DFT results

trigonal AlCo3 in #164 (under uniaxial strain of -2% in the [11-20] direction) was studied in DFT-PBE, where its lattice constant a equals 2.595 Å, its lattice constant c equals 7.962 Å, its density equals 7.393 g/cm³, its mean distance to the nearest neighbour equals 2.469 Å, its shortest distance from Al to its first shell of neighbours equals 2.507 Å and its longest distance from Al to its first shell of neighbours equals 2.595 Å.
When NbNaO3 (Pbcm) is measured, the band gap is 3.48 eV. Within mBJ, rhombohedral NbNaO3 in #161 is found to have a calculated band gap of 3.5 eV.
In the lab, Si (Fd-3m) shows a Poisson's ratio of 0.22 (298 K), a microindentation hardness of 1150 kgf/mm², or 11.28 GPa and a longitudinal speed of sound of 9 km/s (293 K). In the lab, Si (cubic, Fd-3m) shows a transverse speed of sound of 5.3 km/s. lonsdaleite Si was studied in GFN1-xTB (tight binding), where its elastic constant C33 equals 171.2 GPa, its elastic constant C44 equals 34.60 GPa, its Poisson's ratio (Hill average) equals 0.271, its Vickers hardness (empirical estimate) equals 6.768 GPa, its longitudinal speed of sound in a polycrystal equals 8.208 km/s and its transverse speed of sound in a polycrystal equals 4.601 km/s.
Within DFT-PBEsol, orthorhombic PtCo3Fe2 in #65 ((100) plane strained biaxially by +1.6%) is found to have a volume of 12 Å³ per atom.
orthorhombic ZnGeN2 in Pna21 (+2.4% biaxial strain in the (001) plane, other dimensions held) was studied in DFT-PBE, where its mean in-plane stress, positive in tension equals 8.622 GPa.
KLaZr2O6 in I-42m was studied in DFT-PBEsol, where its mean electron mass equals 3.28 electron masses.
monoclinic VTi3C2N2 in #8 ((001) in-plane biaxial strain of -3.6%, no out-of-plane cell relaxation) was studied in DFT-PBEsol, where its calculated band gap equals 0.0 eV.
Within HSE06@PBE, tetragonal GaRbH4 in #119 (+4.5% shear deformation between [001] and [110]) is found to have a calculated smallest direct gap of 4.954 eV.
Within DFT-PBE, rhombohedral Sn3Zr3N8 in #166 is found to have a volume of 14 Å³ per atom.
Within PET-OMAD-S (machine-learned potential), inverse spinel MgGa2O4 in Imma is found to have a volume of 10 Å³ per atom.
trigonal TiSiC2 in #156 was studied in hybrid DFT (HSE06), where its calculated band gap equals 1.5 eV.
tetragonal InScYN3 in #107 ((100) plane strained biaxially by -2%) was studied in HSE03, where its calculated smallest direct gap equals 1.415 eV.
Experimentally, PbRb2O3 (Cmc21) has a = 10.838, b = 7.494, c = 6.011 Å (diffraction, on the paper's own axes). Experimentally, unstrained PbRb2O3 (Pnma) has a density of 5.69 g/cm³ (directly measured, not X-ray density). orthorhombic PbRb2O3 in #36 ((001) plane strained biaxially by -2%) was studied in DFT-PBE, where its lattice constant a equals 10.93 Å, its lattice constant b equals 7.317 Å, its lattice constant c equals 6.192 Å, its density equals 5.714 g/cm³, its mean distance to the nearest neighbour equals 2.348 Å and its shortest distance from O to its first shell of neighbours equals 2.046 Å.
Within PET-OMat-S (machine-learned potential), Pb4S3Se in Cmmm (-3% biaxial strain in the (001) plane) is found to have a volume of 27 Å³ per atom.
Within MACE-MPA-0 (machine-learned potential), orthorhombic Ni3Pt5 in #35 is found to have a bulk modulus of 230 GPa.
Within rigid-ion Morse (force field), tetragonal ordered BaZr0.5Ti0.5O3 in #123 is found to have a volume of 14 Å³ per atom.
FePtNi2 in Pmm2 was studied in DFT-PBEsol, where its density of states within about 0.4 eV of the Fermi level equals 0.942 states/eV per atom, its spin polarisation near the Fermi level equals -52.99 % and its largest spin moment on one atom equals 3.030 μB.
orthorhombic ordered Sn0.25Ge0.5Si0.25O2 in #44 was studied in rigid-ion Morse (force field), where its bulk modulus equals 263 GPa.
Within PET-OMat-S (machine-learned potential), tetragonal Mg4CBr4 in #139 is found to have a volume of 20 Å³ per atom.
When CoFe (Pm-3m) is measured, the net moment is 2.42 μB/atom (at room temperature, by vibrating sample magnetometry, on an annealed powder). B2 CoFe in Pm-3m was studied in DFT (r2SCAN), where its net moment equals 2.4 μB per atom.
Within revPBE, B2 AlPd in #221 (at 5 GPa) is found to have a volume of 14 Å³ per atom.
Measurements on Li3Sb (Fm-3m) find a volume of 17.75 Å³/atom (diffraction). cubic Li3Sb in #225 was studied in PET-OMAD-S (machine-learned potential), where its volume equals 17 Å³ per atom.
When CuO (C2/c) is measured, the density is 6.569 g/cm³ (298 K). Within DFT (LDA), tetragonal CuO in #131 is found to have a lattice constant a of 2.860 Å, a lattice constant c of 5.057 Å, a density of 6.387 g/cm³, a mean distance to the nearest neighbour of 1.909 Å, a shortest distance from Cu to its first shell of neighbours of 1.909 Å and a longest distance from Cu to its first shell of neighbours of 1.909 Å.
orthorhombic ordered Si0.5Ge0.5 in #51 ((100) plane strained biaxially by -1%) was studied in DFT-PBEsol, where its volume equals 21 Å³ per atom.